Compound  Space group  Case  Method  Result  observed
KIO3  R3c  -  r2SCAN meta-GGA  volume 18 Å³/atom  KIO3 (P1): volume = 17.76 Å³/atom (diffraction)
CdZn₂S₂Se  #119  at 3 GPa  PET-OMat-S (machine-learned potential)  mean lattice thermal conductivity at 300 K 12.26 W/(m K); lattice thermal conductivity across the c axis at 300 K 13.47 W/(m K); mean lattice thermal conductivity at 300 K with a single isotope of each element 12.79 W/(m K)  -